Computed values

| Formula | Symmetry | Case | measured | Theory | Result |
|---|---|---|---|---|---|
| GaZrSc2N | P4/mmm | neutral gallium vacancy defect, 40 atoms per supercell | - | HSE06 | density of states within about 0.4 eV of the Fermi level 0.430 states/eV per atom |
| (100) Ni3Ru4 surface | C2/m | 8.5 Å thick layer | - | PBEsol | density of states within about 0.2 eV of the Fermi level 1.427 states/eV per atom |
| bismuth tellurochloride | P6_3mc | - | band gap = 0.7 eV (polar hexagonal layered, optical spectroscopy) | HSE06@PBE | calculated smallest direct gap 1.771 eV |
| CdAgRbSe2 | I-4m2 | - | - | HSE06 | elastic constant C44 6.13 GPa; Poisson's ratio (Hill average) 0.310; longitudinal speed of sound in a polycrystal 2.638 km/s; transverse speed of sound in a polycrystal 1.383 km/s; elastic Debye temperature 151.2 K |